Computed values

Sc2MgN [P63/mmc] / r²SCAN / volume 17.8 Å³/atom
Ba2Nb2O7 [C2/m] / r²SCAN / volume 20.4 Å³/atom
MgCd3O4 [P-43m] / r²SCAN / volume 15.1 Å³/atom
marcasite-type OsP2 [Pnnm] / r²SCAN / volume 14.8 Å³/atom; vs lab value: volume 14.64 Å³/atom (diffraction)
Hf2AlN MAX phase [P6_3/mmc] / r²SCAN / volume 15.6 Å³/atom
CuPt2F12 [P-1] / r²SCAN+rVV10 / volume 11.9 Å³/atom
Na2BaMg(PO4)2 [P-3] / r²SCAN / volume 12.1 Å³/atom; vs lab value: volume 12.17 Å³/atom (diffraction)
Li4Be3(PO4)3Br [P-43n] / r²SCAN / volume 11.4 Å³/atom
YAgF4 [P4/mmm] / r²SCAN / volume 14.2 Å³/atom
K2Na4Be2O5 [P4_2/mnm] / r²SCAN / volume 13.4 Å³/atom
lithium hexafluoroplatinate(IV) (Li2PtF6) [P4_2/mnm] / r²SCAN / volume 10.8 Å³/atom; vs lab value: volume 10.93 Å³/atom (150 K, diffraction)
Ba4Ir3TaO12 [R-3m] / r²SCAN / volume 13.8 Å³/atom
Ba3P14 [P2_1/c] / r²SCAN / volume 25.9 Å³/atom; vs lab value: volume 24.94 Å³/atom (diffraction)
Li2C6H4O8S2·2H2O [P-1] / r²SCAN+rVV10 / volume 9.6 Å³/atom; vs lab value: volume 10.08 Å³/atom (295 K, diffraction)
CaYRh2Zn [Imm2] / r²SCAN / volume 19.8 Å³/atom
lutetium oxysulphide (Lu2O2S) [P-3m1] / r²SCAN / volume 15.4 Å³/atom
BaSeF [C2/m] / r²SCAN+rVV10 / volume 24.1 Å³/atom
MgCd4Te5 [R3m] / r²SCAN+rVV10 / volume 34.4 Å³/atom
Sr2Bi2O2Te3 [C2/m] / r²SCAN+rVV10 / volume 27.9 Å³/atom
D03 triiron silicide / r²SCAN / volume 11.1 Å³/atom; vs lab value: volume 11.24 Å³/atom (diffraction)
NaCdVO4 [Cmcm] / r²SCAN / volume 13.4 Å³/atom; vs lab value: volume 13.19 Å³/atom (diffraction)
RbLi2Ga2(BO3)3 [P2/c] / r²SCAN / volume 11.7 Å³/atom; vs lab value: volume 11.69 Å³/atom (296 K, diffraction)
Ag6ZnF12 [R-3] / r²SCAN / volume 14.2 Å³/atom
strontium triarsenide (SrAs3) [C2/m] / r²SCAN+rVV10 / volume 25.0 Å³/atom